{"compound": "Ho(NO3)3", "space_group": "P21/c", "method": "r2SCAN+D4", "remark": "without LO-TO splitting", "maximum zone-center phonon frequency (no LO-TO splitting) [1/cm]": 1598}
{"compound": "PbMgS2", "space_group": "R-3m", "method": "r²SCAN", "average volume per atom [Å³/atom]": 22.1}
{"compound": "Y3Al4C5", "space_group": "P63/mmc", "method": "r²SCAN", "D_calc [g/cc]": 4.46, "decomposition energy (negative if stable) [meV/atom]": 8, "E_coh per atom [eV atom⁻¹]": 5.87, "Fermi-level density of states [per eV per atom]": 0.13}
{"compound": "Zr2GaSb3", "space_group": "P-4m2", "method": "r²SCAN", "ρ(300 K) [μΩ-cm]": 30.6}
{"compound": "β-ZrNI", "method": "r2SCAN+rVV10", "D_calc [g/cc]": 6.10, "E_coh per atom [eV atom⁻¹]": 5.73, "measured": "ZrNI (FeOCl type, Pmmn): density = 5.31 g/cm³ (X-ray density, X-ray powder diffraction)"}
{"compound": "HgIn", "space_group": "P-3m1", "method": "r2SCAN+rVV10", "ΔHf [eV atom⁻¹]": 0.01}
{"compound": "LaPtSi", "space_group": "P-6m2", "method": "r2SCAN+rVV10", "average volume per atom [Å³/atom]": 22.2}
{"compound": "AgHoTe2", "space_group": "P-421m", "method": "r2SCAN+rVV10", "D_calc [g/cc]": 7.58, "decomposition energy (negative if stable) [meV/atom]": 0, "measured": "AgHoTe2 (tetragonal, AgGdTe2 type): density = 7.6 g/cm³ (X-ray)"}
{"compound": "h-GaTe", "method": "HSE06+D3", "calculated VBM–CBM gap [eV]": 0.58, "measured": "GaTe (P63/mmc): smallest direct gap = 1.45 eV (film, optical transmission)"}
{"compound": "K2PdF4", "space_group": "C2/m", "method": "r²SCAN", "remark": "without LO-TO splitting", "maximum zone-center phonon frequency (no LO-TO splitting) [1/cm]": 512}
{"compound": "CoP2", "space_group": "P21/c", "method": "r2SCAN, from the elastic constants", "polycrystalline P-wave velocity VP [km s⁻¹]": 8.33, "transverse elastic wave velocity vt of the polycrystalline material [km s⁻¹]": 5.16, "θD from the elastic constants Cij [K]": 714}
{"compound": "CaNiAsH2", "space_group": "P63/mmc", "method": "phonons alone in r2SCAN, at 300 K", "r2SCAN electron mean free path at 300 K [nm]": 13.0}
{"compound": "InAl2AsTe3", "space_group": "Pmm2", "method": "PBE", "ΔHf [eV atom⁻¹]": -0.38}
{"compound": "Pt3O6(NO2)(NO3)", "space_group": "P312", "method": "r2SCAN+D4", "calculated VBM–CBM gap [eV]": 0.56}
{"compound": "La5AcIn2", "space_group": "I4/mmm", "method": "PBEsol", "Allen–Dynes logarithmic average frequency [meV]": 7.0, "London penetration depth λL in the clean limit [nm]": 78, "coherence length ξ of the defect-free superconductor [nm]": 16, "Fermi-surface variation of the superconducting energy gap Δ [%]": 23, "λ⟨ω²⟩ [meV²]": 94, "clean-limit depairing current density [MA/cm²]": 102}
{"compound": "LiNiB", "space_group": "Cmcm", "system": "no spin", "method": "r²SCAN", "D_calc [g/cc]": 3.79, "E_coh per atom [eV atom⁻¹]": 4.28, "Fermi-level density of states [per eV per atom]": 0.43}